diamond cubic Si (Fd-3m)
functional: WC
atomic volume: 20.1 Å3/atom
experiment: volume 20.02 Å³/atom (diffraction)

ScNiBO<sub>4</sub> (Pmc2<sub>1</sub>, orthorhombic)
functional: PBE+U
magnetic moment: 0.00 Bohr magnetons per atom

CoNiAl<sub>2</sub> (P4/mmm, tetragonal)
functional: PBE
enthalpy of formation: -0.62 eV per atom

Pb<sub>2</sub>LaPS<sub>6</sub> (C2/m, monoclinic)
functional: PBEsol
remark: doubtful: the average over energy may be far from the value at the Fermi level itself, and can even change the other way
density of states within about 0.2 eV of the Fermi energy: 0.209 states/eV per atom

WZrS<sub>3</sub>Se (P3m1, trigonal)
functional: r2SCAN
remark: doubtful: it includes the strain energy of another functional's geometry
enthalpy of formation: -1.04 eV per atom

RhCoAl<sub>2</sub> (P4/mmm, tetragonal)
functional: PBE
atomic volume: 12.6 Å3/atom

TaMoN (P3m1, trigonal), with the lattice vectors of HfMoN
functional: PBEsol
product of resistivity and electron mean free path along the c direction: 6.792 10⁻¹⁶ Ω m²

MgCdS<sub>2</sub> (P3m1, trigonal), ε = +4.5% along [11-20], all other strain components zero
functional: PBE+D4
total energy per atom referenced to zero strain: 11.30 meV/atom
uniaxial stress (+ tensile, − compressive): 3.517 GPa

Co<sub>5</sub>Cu (P-3m1, trigonal), +0.8% biaxial strain parallel to (0001)
functional: PBE
density of states within about 0.2 eV of the Fermi energy: 1.072 states/eV per atom
DOS spin polarization near E<sub>F</sub>: -70.40 %
maximum spin magnetic moment on a single atom: 1.665 μ_B
total energy per atom referenced to zero strain: 1.882 meV/atom
average in-plane normal stress (+ tensile, − compressive): 3.261 GPa

CsAgCl<sub>2</sub> (P-3m1, trigonal)
functional: PBE
remark: doubtful
m<sub>h</sub>* (harmonic average over directions): 1.669 mₑ

Ag<sub>2</sub>HgSi (F-43m, cubic)
functional: revTPSS
density of states within about 0.2 eV of the Fermi energy: 0.472 states/eV per atom
avg. Fermi velocity v<sub>F</sub>: 7.336 10⁵ m/s

SnSi<sub>3</sub>O<sub>8</sub> (C2/m, monoclinic)
functional: PBEsol
shortest O nearest-neighbour distance: 1.764 Å
maximum distance from O to its first-shell neighbors: 2.006 Å

ZrGeSi4N8 (R3m), +2% biaxial strain in the (11-20) plane, other dimensions held
functional: SevenNet-l3i5+D3(BJ) (machine-learned potential)
total energy per atom referenced to zero strain: 13.01 meV/atom
average in-plane normal stress (+ tensile, − compressive): 10.37 GPa

Sr<sub>2</sub>ZnS<sub>3</sub> (Pnma, orthorhombic), +2.4% biaxial strain parallel to (001)
functional: HSE06@PBE
computed band gap: 3.34 eV

cubic PZO
functional: r2SCAN
atomic volume: 14.4 Å3/atom
experiment: PbZrO3 (Pbam): volume 14.27 Å³/atom (100 K, diffraction)

LiSrTiH6 (F-43m)
functional: RPBE
magnetic moment: 0.11 Bohr magnetons per atom

MgBi<sub>2</sub>TiS<sub>6</sub> (R3, rhombohedral)
functional: AM05
electron effective mass m*: 1.07 mₑ

FeAl (Pm-3m), -1% uniaxial strain along [001]
functional: PBE
magnetic moment: 0.37 Bohr magnetons per atom

KCu<sub>2</sub>AuO<sub>2</sub> (Imm2, orthorhombic)
functional: PBE
atomic volume: 19.7 Å3/atom

osbornite (titanium nitride)
functional: SevenNet-0 (machine-learned potential)
bulk elastic modulus: 296 GPa
experiment: bulk modulus 325 GPa (cubic)

LuIn<sub>2</sub>Si (P4/mmm, tetragonal)
functional: PBE
enthalpy of formation: -0.23 eV per atom

Pd<sub>2</sub>Na (P6<sub>3</sub>/mmc, hexagonal), +2.4% biaxial strain parallel to (0001)
functional: PET-MAD-S 1.6 (machine-learned potential)
total energy per atom referenced to zero strain: 9.624 meV/atom
average in-plane normal stress (+ tensile, − compressive): 3.392 GPa

PbSnZr<sub>2</sub>O<sub>6</sub> (P4/mmm, tetragonal)
functional: PBE
remark: doubtful
m<sub>h</sub>* (harmonic average over directions): 0.440 mₑ

HfZrTi<sub>2</sub>O<sub>8</sub> (P2, monoclinic), +1% uniaxial strain parallel to [010]
functional: PBEsol
atomic volume: 11.2 Å3/atom